UB4 (space group P4/mbm) was studied in r2SCAN+D4, where its cell length a equals 7.073 Å and its length of lattice vector c equals 3.994 Å. Experiment gives it a = 7.08, c = 3.978 Å (ThB4 type, X-ray diffraction).
Within DFT-LDA, orthorhombic palladium disulfide is found to have a calculated energy gap of 0.0 eV. Experimentally, it has a band gap of 0.7 eV.
Na2Zn3(SeO3)4 (space group C2/c) (on the r2SCAN structure) was studied in HSE, where its calculated energy gap equals 5.1 eV.
CoGa₃ (space group P4₂/mnm, No. 136) was studied in MACE-MPA-0 (a learned potential that was trained on PBE), at its own relaxed structure and not DFT's, where its formation energy equals -0.3 eV atom⁻¹. Experimentally, it has a formation enthalpy of -118 kJ/mol (give or take 0.023, by high-temperature direct synthesis calorimetry).
Within r²SCAN, Sr-åkermanite (distrontium magnesium disilicate) (space group P4̄2₁m, No. 113) is found to have a formation energy of -3.3 eV atom⁻¹. Experiment gives Sr2MgSi2O7 (P-421m) a formation enthalpy of -921.74 kcal/mol, or -3.3309 eV/atom (298 K).
9R-barium ruthenium trioxide (space group R3̄m, No. 166) was studied in revPBE+D3 (remark: without LO-TO splitting), where its highest optical phonon frequency at Γ equals 624 cm-1. When BaRuO3 (R-3m) is measured, the highest zone-centre phonon is 625 cm⁻¹ (9-layer polytype, single crystal, 300 K, Raman scattering).
Within LAK, zircon-type dysprosium orthovanadate is found to have a C33 of 313 GPa, a C44 of 47.8 GPa and a C66 of 19.6 GPa. As measured, it has a C66 of 15 GPa.
monoclinic lead(II) chromate was studied in r2SCAN+rVV10, where its cohesive energy per atom equals 4.84 eV atom⁻¹. In experiments on it, the cohesive energy is 2519.2 kJ/mol (standard enthalpy of atomisation at 298 K).
Within r²SCAN, LiFePO₄ (lithium ferrophosphate) (space group Pnma, No. 62) is found to have a calculated minimum vertical gap between the valence and conduction bands of 1.37 eV.
antifluorite disodium telluride was studied in GGA-PBEsol, where its cell length a equals 7.258 Å. Measurements on Na2Te (Fm-3m) find a = 7.329 Å (antifluorite).
Within B3LYP, In₆S₇ (hexaindium heptasulfide) (space group P2₁/m, No. 11) is found to have a mean atomic volume of 25 Å3/atom. In the lab, it shows a volume of 22.86 Å³/atom (diffraction).
Sr₂SnS₃F₂ (space group Pnma, No. 62) was studied in GGA-PBEsol, where its formation energy equals -2.2 eV atom⁻¹.
Within r²SCAN, Eu₃S₄ (trieuropium tetrasulfide) (space group I4̄3d, No. 220) is found to have a cell length a of 8.576 Å. Experiment gives Eu3S4 (I-43d) a = 8.537 Å (Th3P4 type).
alpha-beryllium sulphate was studied in rev-vdW-DF2, where its cell length a equals 4.473 Å and its length of lattice vector c equals 6.951 Å. When it is measured, a = 4.493, c = 6.894 Å (tetragonal).
Within OFR2, L12 FeNi₃ (space group Pm3̄m, No. 221) is found to have an orientation-averaged shear modulus G of 107 GPa, an E_iso of 277 GPa, a ν (polycrystalline) of 0.298, a C11 of 320 GPa, a C12 of 183 GPa and a C13 of 183 GPa. Measurements on it find a C11 of 246 GPa (298 K) and a C12 of 148 GPa (298 K).
BiSeI (space group Pnma) (on the r2SCAN+rVV10 structure) was studied in G0W0@HSE06, where its calculated energy gap equals 2.5 eV. In experiments on it, the band gap is 1.29 eV (powder, diffuse reflectance).
Within r2SCAN+D3, EuIG (EuIG) is found to have a formation energy of -2.3 eV atom⁻¹.
SrMgF₄ (strontium magnesium tetrafluoride) (space group P2₁, No. 4) was studied in MS2, where its mean atomic volume equals 13 Å3/atom. Experiment gives SrMgF4 (P21) a volume of 13.31 Å³/atom (298 K, diffraction).
CsTmZnTe₃ (space group Cmcm, No. 63) was studied in vdW-DF3-opt2, where its formation energy equals -1.1 eV atom⁻¹.
D022 VPt₃ (space group I4/mmm, No. 139) was studied in r2SCAN+D3, where its spin moment at the V site equals 1.32 Bohr magnetons and its spin moment at the Pt site equals 0.09 Bohr magnetons. In experiments on VPt3 (phase not stated), the ordered moment is 1 μB (for V, 1.7 K, atomically ordered).
Within BLYP, RbFeMo₂O₈ (rubidium iron molybdate) (space group P3̄m1, No. 164) (remark: the highest polar mode's) is found to have a zone-center TO phonon frequency of 905 cm-1.
Within PBE0, cristobalite-like boron orthophosphate is found to have an electronic contribution to the dielectric constant of 2.45. Experiment gives it an electronic permittivity of 2.7 (tetragonal I-4, single crystal, in the basal plane, 300 K, FTIR reflectivity).
Within HSEsol, rock-salt LaS (space group Fm-3m) (remark: the same as its TO mode, since it is a metal in this method) is found to have an ωLO(Γ) of 274 cm-1.
C1b MnNiSb was studied in LAK, where its mean atomic volume equals 18 Å3/atom. As measured, it has a volume of 17.16 Å³/atom (diffraction).
Within RPBE, spinel Er₂CdS₄ (remark: 4f levels left out) is found to have a calculated energy gap of 1.3 eV. In experiments on Er2CdS4 (Fd-3m), the optical gap is 1.8 eV (spinel, approximate, optical absorption).
Within optB86b-vdW, La10OSe14 (space group I41/acd) is found to have a calculated energy gap of 1.5 eV.
TeI₄ (tellurium(IV) iodide) (space group I4₁/amd, No. 141) (structure relaxed with r2SCAN+rVV10) was studied in G0W0@r2SCAN, plus r2SCAN's shift by spin-orbit coupling, where its calculated minimum vertical gap between the valence and conduction bands equals 2.38 eV.
K2Hg(CN)4 (space group Fd-3m) was studied in PBE0, where its formation energy equals 0.0 eV atom⁻¹. In the lab, it shows a formation enthalpy of -32.2 kJ/mol.
FeBr₂ (ferrous bromide) (space group P3̄m1, No. 164) was studied in vdW-DF-cx, where its cell length a equals 3.643 Å and its length of lattice vector c equals 6.202 Å. Experiment gives it a = 3.74, c = 6.171 Å (hexagonal).
Within vdW-DF3-opt2, LBO (LBO) is found to have a formation energy of -2.6 eV atom⁻¹. Experiment gives it a formation enthalpy of -1113.7 kcal/mol for Li2B6O10 (polycrystal, 298 K, solution calorimetry).
Within r2SCAN0, LiSrAl₃N₄ (strontium lithium aluminum nitride) (space group P1̄, No. 2) is found to have a mean atomic volume of 11 Å3/atom.
TiNiSb (space group F4̄3m, No. 216) was studied in DFT-LDA, where its cell length a equals 5.816 Å. In experiments on it, a = 5.878 Å (diffraction).